Calculated properties

Crystal; Space group; System; Functional; Remark; Result; lab value
FeSi-type RuSi; -; +3% uniaxial strain parallel to [001]; HSE06; -; "density 8.264 g/cm³; mean distance to the nearest neighbour 2.368 Å; shortest distance from Ru to its first shell of neighbours 2.368 Å; longest distance from Ru to its first shell of neighbours 2.891 Å; mean transverse strain -0.959 %"; unstrained RuSi (FeSi type, P213): density = 8.25 g/cm³
HgPbZn3S3Te2; Cm; -; MACE-MPA-0+D3(BJ) (machine-learned potential); -; energy of formation -0.43 eV per atom; -
ordered Hg0.5Cd0.5C2N2S2; I-4, tetragonal; ε = +3% along [100], all other strain components zero; r²SCAN; without LO-TO splitting; top optical phonon 2199 cm⁻¹; unstrained Hg0.5Cd0.5C2N2S2 (I-4): highest zone-centre phonon = 2120 cm⁻¹ (FTIR absorption)
TiAg2; P4/nmm, tetragonal; -; r²SCAN; -; energy of formation -0.03 eV per atom; -
CdS; P42/mnm, tetragonal; -3.6% uniaxial strain parallel to [110]; DD-r2SCANH+SOC; -; theoretical band gap 2.76 eV; unstrained CdS (hexagonal, P63mc): band gap = 2.42 eV
In4Al2PSb5; P3m1, trigonal; (0001) in-plane biaxial strain of -1.5%; HSE06; -; volume 30.7 Å³ per atom; -
HfTiCN; Pmn21, orthorhombic; -; PBEsol; -; elastic Debye temperature 599.1 K; -
Nb2MoS5Se; Cm; -; rVV10; without LO-TO splitting; top optical phonon 376 cm⁻¹; -
Pb3SnSTe3; R3m, rhombohedral; -1% uniaxial strain parallel to [0001]; HSE06; -; "lattice constant a 4.490 Å; lattice constant c 43.61 Å; density 7.556 g/cm³; mean distance to the nearest neighbour 3.126 Å; shortest distance from Te to its first shell of neighbours 3.153 Å; longest distance from Te to its first shell of neighbours 3.261 Å"; -
ZnInF6; R-3, rhombohedral; under +3.6% shear between [0001] and [1-100]; r²SCAN; -; "density of states within about 0.2 eV of the Fermi level 0.857 states/eV per atom; energy relative to the unstrained cell 2.162 meV/atom; shear stress 1.413 GPa"; -
Lu2SnN; R-3m, rhombohedral; -; r²SCAN; -; "resistivity from phonons at 300 K (in the basal plane) 16.71 μΩ cm; resistivity from phonons at 300 K (along c) 65.06 μΩ cm; electron-phonon coupling constant λ 0.284; electrons' mean free path at 300 K 10.21 nm"; -
La2Ga2AlAs5; I-4m2; on the lattice of In2Ga2AlAs5; r²SCAN; -; "mean distance to the nearest neighbour 2.464 Å; mean distance from the La site to its 4 nearest neighbours 2.778 Å"; -
MgSiO3; P21/m, monoclinic; -; r2SCAN+D3(BJ); -; mean electron mass 0.45 electron masses; -
Ga2B4As3Sb3; P3m1, trigonal; -; r²SCAN; -; "lattice constant a 3.754 Å; lattice constant c 18.55 Å; density 5.667 g/cm³; mean distance to the nearest neighbour 2.231 Å"; -
CsScSe2; P-3m1; -; GW (G₀W₀@HSE06); -; theoretical band gap 3.12 eV; -
BaAu4ZnIn; I-4m2, tetragonal; -; PBEsol; -; energy of formation -0.41 eV per atom; -